| Crystal | Space group | Case | Theory | Remark | Result | expt. |
|---|---|---|---|---|---|---|
| Ta2Mn4GeSi | P4/mmm | - | DFT-PBEsol | - | net moment 0.07 μB per atom | - |
| AlLa₃O₆ | R-3, rhombohedral | under 9 GPa pressure | DFT-r2SCAN | - | volume 13.3 Å³ per atom | - |
| Pb4MgSe3Te2 | R-3m | - | DFT-r2SCAN | - | mean electron mass 0.23 electron masses | - |
| ZrNiSi3 | Cmmm | - | MACE-MPA-0 (machine-learned potential) | - | lowest optical phonon at the zone centre (negative if imaginary) 38.56 cm⁻¹ | - |
| ordered W₀.₅Mo₀.₅S₂ | Cm, monoclinic | - | HSE06+D3(BJ) | - | calculated smallest direct gap 2.179 eV | W0.5Mo0.5S2 (alloy, 2H, P63/mmc): smallest direct gap 1.94 eV (80 K, reflectance spectroscopy) |
| Cu₂Sb₄Sr₃Zn₂ | P-3m1, trigonal | - | SOGGA | without LO-TO splitting | top optical phonon 193 cm⁻¹ | - |
| LaP₂Pt₂Sr | P-3m1, trigonal | -1% equibiaxial strain in (0001) | MS-PBEl | - | density of states within about 0.2 eV of the Fermi level 0.251 states/eV per atom; energy relative to the unstrained cell 3.806 meV/atom; mean in-plane stress, positive in tension -2.717 GPa | - |
| Ge₂Ni₂Y | P4/nmm, tetragonal | - | DFT-HSE06 | - | calculated band gap 0.00 eV | - |
| Ga₃Mn₂ | P-3m1, trigonal | - | DFT-PBEsol | - | volume 14.3 Å³ per atom | - |
| Mn3Co5 | Pmm2 | - | PBEsol+DMFT | - | largest lasting moment of a d shell in the paramagnet 0.609 μB; largest instantaneous moment of a d shell 2.155 μB; mass enhancement of the quasiparticles 1.636 | - |
| Al₄NPSb₂ | R3m, rhombohedral | - | DFT-PBEsol | - | energy of formation -0.13 eV per atom | - |
| Hf2Nb2C3 | C2/m | - | DFT (LDA) | doubtful: it includes the strain energy of another functional's geometry | energy of formation -0.86 eV per atom | - |
| BGa₂InSb₄ | R3m, rhombohedral | under 2 GPa pressure | DFT-HSE06 | - | volume 26.6 Å³ per atom | - |
| MoW₂ | Cmcm, orthorhombic | +1.6% equibiaxial strain in (001) | DFT-r2SCAN | - | density of states within about 0.2 eV of the Fermi level 0.445 states/eV per atom; mean in-plane stress, positive in tension 7.688 GPa | - |
| Cl₇IMo₂O₂ | P1, triclinic | +0.75% equibiaxial strain in (100) | rev-vdW-DF2 | - | volume 24.3 Å³ per atom | - |
| InPbSb | R3m, rhombohedral | lattice parameters set to InSnSb values | DFT-r2SCAN | - | mean distance to the nearest neighbour 3.012 Å; mean distance from the Pb site to its 6 nearest neighbours 3.183 Å | - |
| CuGeO₅Sn | C2/c, monoclinic | - | DFT (LDA) | - | net moment 0.12 μB per atom | - |
| cubic BaO₃Zr | Pm-3m, cubic | -3% equibiaxial strain in (110) | DFT-r2SCAN | - | static permittivity 59.5 | unstrained BaO3Zr (perovskite, Pm-3m): static permittivity 43 (298 K) |
| FeGe₂Nb | Pmmn, orthorhombic | moments alternating up-down-up-down | DFT-PBEsol | - | mean distance to the nearest neighbour 2.541 Å | - |
| Ti4Co3IrAs4 | P-43m | - | DFT-PBEsol | - | median energy of the optical transitions 3.185 eV | - |
| LuTe₂Tl | P6₃/mmc, hexagonal | - | DFT-PBEsol | - | lowest optical phonon at the zone centre (negative if imaginary) 29.42 cm⁻¹ | - |
| AsCNbZr | P-3m1, trigonal | P-3m1 ordering, 15% unlike pairs | PET-MAD-S 1.6 (machine-learned potential) | - | elastic Debye temperature 518.5 K | - |
| Re₅Ta₄Ti | P4/mmm, tetragonal | - | DFT-PBEsol | - | calculated band gap 0.00 eV | - |
| rock-salt InSe | Fm-3m | - | DFT-HSE06 | - | volume 25.1 Å³ per atom | - |
| Mo3Hf2Ta3C8 | P2/m | - | HSE12s | - | calculated band gap 0.00 eV | - |
| Al₃Mn₄Ta | P4/mmm, tetragonal | - | DFT-PBEsol | - | lowest optical phonon at the zone centre (negative if imaginary) 97.36 cm⁻¹ | - |
| Fe₂MnPt | Fm-3m, cubic | - | revTPSS | - | density of states within about 0.2 eV of the Fermi level 0.741 states/eV per atom; mean Fermi velocity 3.203 10⁵ m/s; spin polarisation near the Fermi level -52.48 %; largest spin moment on one atom 3.107 μB | - |
| Ti4Mn3Fe | P4/mmm | +3% biaxial strain in the (100) plane, other dimensions held | DFT-r2SCAN | doubtful | energy relative to the unstrained cell 30.88 meV/atom | - |
| HfLiPd₂ | Fm-3m, cubic | - | PBEsol+DMFT | - | calculated band gap 0.00 eV | - |
| Ti12FeCo3 | C2/m | -1% biaxial strain in the (001) plane | PET-OMat-S (machine-learned potential) | - | volume 14.8 Å³ per atom | - |
| CrIn2Se2S2 | Imma | spins ferromagnetic | DFT-r2SCAN | - | volume 23.6 Å³ per atom | - |
| Se₄Sn₂Te₂Ti | C2/m, monoclinic | -1% equibiaxial strain in (001) | r2SCAN+rVV10 | - | longest distance from Sn to its first shell of neighbours 2.901 Å; strain normal to the (001) plane 1.584 % | - |